Simulation summary

α-GeSe (Pnma), freestanding sheet, 3 ML | rev-vdW-DF2 | ionization energy 4.71 eV; vs experiment: GeSe (orthorhombic layered, Pnma): ionisation energy 5.48 eV (XPS)
zinc-blende GaSb (F-43m), (110) surface, 12.8 Å film | WC (remark: doubtful: it includes the strain energy of another functional's geometry) | specific surface energy 0.55 J/m2
ScZnAlO4 (R3m) | SevenNet-l3i5 (machine-learned potential) | softest optical mode frequency at q = 0 (negative if unstable) 107.8 cm⁻¹
Li2TaNbO6 (Amm2), (010) surface, 9.8 Å film | PBE (remark: doubtful: it includes the strain energy of another functional's geometry) | specific surface energy 0.17 J/m2
ordered AlSe0.5S0.5 (P63mc), freestanding sheet, thickness 1 layer | PBE+D3 (remark: doubtful) | me* 0.55 m_e
CdInAlO4 (R3m) | PBEsol | elastic Debye temperature θD 363.1 K
WMo2S6 (Cm) | HSE06 | calculated Eg 1.40 eV
TiPdSi2 (Pmc21), (010) surface plane, 14.3 Å thin film | PET-OMAD-S (machine-learned potential) | specific surface energy 1.47 J/m2
ordered Ga0.2Al0.8As (I-4), (100) surface plane, 4.5 Å thin film | PBE (remark: doubtful: it includes the strain energy of another functional's geometry) | specific surface energy 1.17 J/m2
argutite (GeO2) | PBE+D3(BJ) | calculated Eg 0.94 eV; vs experiment: band gap 4.68 eV (rutile, 10 K, optical absorption)
SnS2 (I-42d), (110) surface plane, 5.7 Å thin film | HSEsol | calculated Eg 2.75 eV; vs experiment: SnS2 (P-3m1): band gap 2.21 eV (single crystal, grown by chemical vapor transport)
CoNiSi2 (Pmm2), (110) surface plane, 6.5 Å thin film | r²SCAN | density of states within about 0.2 eV of the Fermi energy 0.491 states/eV per atom | electron spin polarization in an energy window around EF -7.70 % | maximum spin magnetic moment on a single atom 0.718 μ_B
CaBe2Ge2 (P4/nmm), Zr substituting for Ca, 1 in 8 | PBEsol | density of states within about 0.4 eV of the Fermi energy 0.186 states/eV per atom
Au, thin film exposing the (111) face, thickness ≈ 12 Å, Ni substituted for the outermost Au | PBEsol | net magnetization 0.23 μ_B/atom
rock-salt ZrC (Fm-3m), phosphorus substitutional on carbon, 1/16 substitution | PBEsol | substitution energy E_sub -0.03 eV
NdMn2Si2 (I4/mmm), (100) surface plane, 3.9 Å thin film | PBEsol | average nearest-neighbor distance 2.468 Å | slab thickness between the outermost nuclei 2.211 Å | shortest nearest-neighbor distance 2.344 Å
MoSeTe (R3m), freestanding sheet, 3 ML | rSCAN | calculated Eg 0.29 eV
SnGeS2Se2 (Cm) | HSE06@PBE | calculated direct band gap 0.932 eV
ScInNb2S4Se4 (Cm) | optB88-vdW (remark: doubtful: it includes the strain energy of another functional's geometry) | mixing enthalpy with respect to Pm InNbS2Se2 and Pm ScNbS2Se2 7.163 meV per atom
ordered Sn0.5Si0.5O2 (Cmmm), neutral antisite tin on the silicon sublattice, +1% biaxial strain in the (001) plane ({001} in the parent tetragonal cell), 24-atom supercell | PBEsol | average displacement of first-nearest-neighbor atoms away from the defect site 0.175 Å | largest atomic shift in the host crystal 0.207 Å
Zr2RuC (P63/mmc), neutral interstitial ruthenium, 32-atom supercell | r²SCAN (remark: doubtful: the cell's symmetry or starting geometry may have kept it from a lower structure) | largest atomic shift in the host crystal 0.432 Å
Li2PtOsO6 (R-3), neutral lithium monovacancy, 40-atom supercell | PBE | density of states within about 0.4 eV of the Fermi energy 0.409 states/eV per atom
CoAuC2Se2 (Pc) | PBE | unit-cell edge length a 5.424 Å | lattice parameter b 5.625 Å | unit-cell edge length c 5.414 Å | crystallographic density Dx 8.805 g/cm^3 | average nearest-neighbor distance 1.997 Å | ∠(a, c) of the conventional cell 90.99 degrees
NiBi2SnO6 (R3), neutral bismuth monovacancy (site 1 of 2), 30-atom supercell | PBEsol | maximum spin magnetic moment on a single atom 0.936 μ_B